Calculated properties

We ran PBEsol on a (100) slab of ordered Sb0.5PAs0.5Ga [Imm2] (5.9 Å thick film) (remark: doubtful: it includes the strain energy of another functional's geometry) and found that its surface energy σ is 0.76 J/m2.
When FeMnVTi [P4mm] is calculated with PBEsol, the unit-cell parameter a is 2.872 Å, the lattice parameter c is 5.771 Å, the density is 7.313 g/cc, the average nearest-neighbor distance ⟨d_NN⟩ is 2.470 Å and the minimum nearest-neighbour distance is 2.440 Å.
We ran r²SCAN on NbTaC [Cm] and found that its formation energy from the elements is -0.64 eV per atom.
We ran PBEsol on a (11-20) slab of ZnMg2S3 [P-3m1] (7.3 Å thick film) and found that its surface energy σ is 0.78 J/m2.
We ran PBEsol on a (001) slab of GaSc2N3 [I4/mmm] (6.6 Å thick film) and found that its E_vac − E_CBM is 2.58 eV.
When a (11-20) slab of NiAs-type CrSb (4.0 Å thick film) is calculated with PBE, the E_vac − E_F is 5.11 eV.
We ran B3LYP on a (010) slab of wolframite-type TaScO4 (17.0 Å thick film) and found that its E_vac − E_CBM is 2.24 eV.
Experiment gives bulk Ti (P63/mmc) a band gap of 0 eV (a metal, no gap). We ran PBE on the (0001) surface of Ti [P6/mmm] (12.1 Å film) and found that its computed band gap is 0.00 eV.
We ran PET-MAD-S 1.6 (machine-learned potential) on a substitutional Ca impurity at the Sr site in NbTiSr2O6 [I4/m] (1-in-6 replacement) and found that its substitution energy is 0.46 eV.
When a neutral Fe vacancy defect (site 1 of 3) in CoFe7 [I4/mmm] (32-atom simulation cell, -2.4% equibiaxial strain parallel to (001)) is calculated with PBEsol, the average outward breathing displacement of the defect's nearest neighbours is -0.075 Å and the largest displacement of a host atom is 0.075 Å.
When Ni3PtGe2Si2 [Amm2] is calculated with r²SCAN, the D(E) averaged from about 0.4 eV below to about 0.4 eV above E_F is 0.274 states/eV per atom.
When a (111) slab of L12 NiFe3 (6.0 Å thick film) is calculated with PBEsol, the E_vac − E_F is 5.09 eV.
In the lab, CuInSe2 (I-42d) shows an ionisation energy of 5.65 eV (single crystal, (011) face, photoelectron spectroscopy). We ran HSE06 on the (100) surface of CuInSe2 [Pmn21] (8.3 Å film) and found that its ionisation energy is 5.60 eV.
When a neutral Mo vacancy defect in RuMoN2 [P6_3/mmc] (relative to the pure elements, supercell of 32 atoms) is calculated with rSCAN (remark: doubtful: it includes the strain energy of another functional's geometry), the E_f is 0.91 eV.
When a neutral N interstitial in ScNi2 [Fd-3m] (24-atom cell) is calculated with AM05, the D(E) averaged from about 0.4 eV below to about 0.4 eV above E_F is 0.690 states/eV per atom.
When Cl substituting for Te in a sheet of HfTeS2 (12.5% Cl) is calculated with PBEsol, the D(E) averaged from about 0.4 eV below to about 0.4 eV above E_F is 0.148 states/eV per atom.
We ran MEAM (force field) on a (001) slab of PtCo [P2/m] (19.4 Å thick film) and found that its surface energy σ is 1.97 J/m2.
We ran MACE-MPA-0 (machine-learned potential) on a (10-10) slab of VZrC2 [R-3m] (4.5 Å thick film) and found that its surface energy σ is 3.05 J/m2.
When PtSi (Pnma) is measured, the work function is 5.4 eV (approximate mid-value of reported values). We ran optB88-vdW on the (010) surface of orthorhombic PtSi [Pnma] (7.2 Å film) and found that its E_vac − E_F is 5.10 eV.
We ran GFN1-xTB (tight binding) on Cu2HgBr4 [I-42m] and found that its computed largest gap near E_F is 2.489 eV and its computed HOMO-LUMO energy gap ΔE_HL is 2.489 eV.
We ran PBEsol on a (0001) slab of AuLi2P [P6_3/mmc] (7.8 Å thick film) and found that its E_vac − E_F is 1.91 eV.
We ran PW91 on a neutral Si-on-Co antisite in Co2NiSi6 [P-3m1] (36-atom cell) and found that its D(E) averaged from about 0.4 eV below to about 0.4 eV above E_F is 0.224 states/eV per atom.
We ran r²SCAN on Na3LiTa4O12 [R32] (remark: doubtful) and found that its harmonic mean of the directional hole effective masses is 4.129 m₀.
We ran PBEsol on a substitutional Sb impurity at the Ge site in ordered Ge0.25Si0.75 [R-3] (1-in-8 replacement) (remark: doubtful: it includes the strain energy of another functional's geometry) and found that its substitution energy is 0.50 eV.
When the (100) surface of IrSbS [Pmn21] (9.6 Å film) is calculated with LAK (remark: doubtful: it includes the strain energy of another functional's geometry), the surface energy σ is 1.35 J/m2.
When a (100) slab of SnCuMn2 [Ama2] (4.3 Å thick film) is calculated with PBEsol, the surface energy σ is 1.42 J/m2.
We ran PBE on Co4Mo3VSi4 [P-43m] and found that its magnetization M is 0.15 μB per atom.
We ran PBE on SnSi2Ge3 [Imm2] and found that its Hill-averaged shear modulus G_H is 45.43 GPa and its Young's modulus E in the Hill approximation is 110.1 GPa.
We ran HSE06@PBE on a neutral interstitial H atom in ordered Cd0.5Zn0.5WO4 [P2] (24-atom supercell) and found that its computed largest gap near E_F is 3.283 eV, its computed HOMO-LUMO energy gap ΔE_HL is 1.283 eV, its total magnetic moment per cell is 1 Bohr magnetons and its largest atomic spin magnetic moment is 0.637 Bohr magnetons.
When a neutral Si-on-Ge antisite in Si4Ge3C [P-43m] (32-atom cell, from the pure elements) is calculated with RPBE (remark: doubtful: it includes the strain energy of another functional's geometry), the E_f is -0.22 eV.
We ran vdW-DF2 on a (110) slab of Sn [Ia-3] (d_slab = 8.4 Å, hydrogen termination) and found that its E_vac − E_CBM is 4.71 eV.
We ran LDA on Br substituting for S (site 1 of 4) in MoSSe [Cm] (25% Br) and found that its computed HOMO-LUMO energy gap ΔE_HL is 0.000 eV.